Computed values

Crystal & Symmetry & Theory & Remark & Result & experiment \\
\hline
RbLiFe2O4 & I4/mmm & r2SCAN+U & - & maximum local magnetic moment 3.68 μ_B; μ_0M_s 0.00 T; energy of the lowest non-ferromagnetic order relative to the ferromagnetic state -117 meV per magnetic atom & - \\
K2TcB2O6 & R-3m & r2SCAN meta-GGA & - & maximum local magnetic moment 1.71 μ_B; μ_0M_s 0.00 T; energy of the lowest non-ferromagnetic order relative to the ferromagnetic state -41.5 meV per magnetic atom & - \\
ZrCr$_2$MgTe$_5$ & P2$_1$/m, monoclinic & r2SCAN+rVV10 & the magnetic order is undecided & maximum local magnetic moment 3.63 μ_B; μ_0M_s 0.34 T; absolute value of the spin polarization at E$_F$ 43 %; energy of the lowest non-ferromagnetic order relative to the ferromagnetic state 0.0 meV per magnetic atom & - \\
CoFeTiSi & F$\bar{4}$3m, cubic & r2SCAN meta-GGA & - & maximum local magnetic moment 1.18 μ_B; μ_0M_s 0.00 T; absolute value of the spin polarization at E$_F$ 0.00 %; energy of the lowest non-ferromagnetic order relative to the ferromagnetic state -32 meV per magnetic atom & saturation moment per atom 0.3108 μB (magnetometry) \\